Crystal & Space group & System & Theory & Volume [Å³/atom] & experiment \\
\hline
monoclinic ZnMgO2 & #8 & - & PBE & 12.3 & - \\
rhombohedral FeNi & #166 & biaxially strained by +1.6% in the (0001) plane & EAM (force field) & 10.9 & unstrained FeNi (P4/mmm): volume = 11.49 Å³/atom (diffraction) \\
MnHgSe2 & Cm & +3% uniaxial strain along [001] & PBE & 27.8 & - \\
orthorhombic ZnCdAs4 & #22 & - & PET-OMat-S (machine-learned potential) & 24.5 & - \\
monoclinic Ti3NbO8 & #12 & biaxially strained by -1.2% in the (001) plane & PET-MAD-S 1.6 (machine-learned potential) & 10.7 & - \\
trigonal Zn3Cd3Mg2O8 & #156 & - & PBEsol & 13.4 & - \\
trigonal HgCd3S4 & #156 & uniaxially strained by -2% along [11-20] & r2SCAN & 25.5 & - \\
La3NbO7 & Cmcm & - & PBEsol & 14.7 & volume = 15.01 Å³/atom (diffraction) \\
2H-gallium(III) antimonide & - & biaxially strained by -2% in the (10-10) plane & PBEsol & 27.7 & - \\
cubic Ta2Co & #225 & - & SCAN & 16.9 & Ta2Co (I4/mcm): volume = 15.49 Å³/atom (diffraction) \\
YGaAl2N4 & C2/m & -0.5% uniaxial strain along [100] & LDA & 9.9 & - \\
Sn7Ge3Si6 & Pm & -1.5% biaxial strain in the (010) plane & PBEsol & 25.9 & - \\
CsCaH3 & Pm-3m & +2% biaxial strain in the (111) plane & CHGNet 0.3.0 (machine-learned potential) & 20.1 & - \\
hexagonal TlZn3PAs2 & #187 & biaxially strained by +0.5% in the (0001) plane & r2SCAN & 21.8 & - \\
tetragonal NbBiPb2O6 & #123 & - & PBE & 15.9 & - \\
triclinic V3YSr2O9 & #1 & - & PBE+U & 12.2 & - \\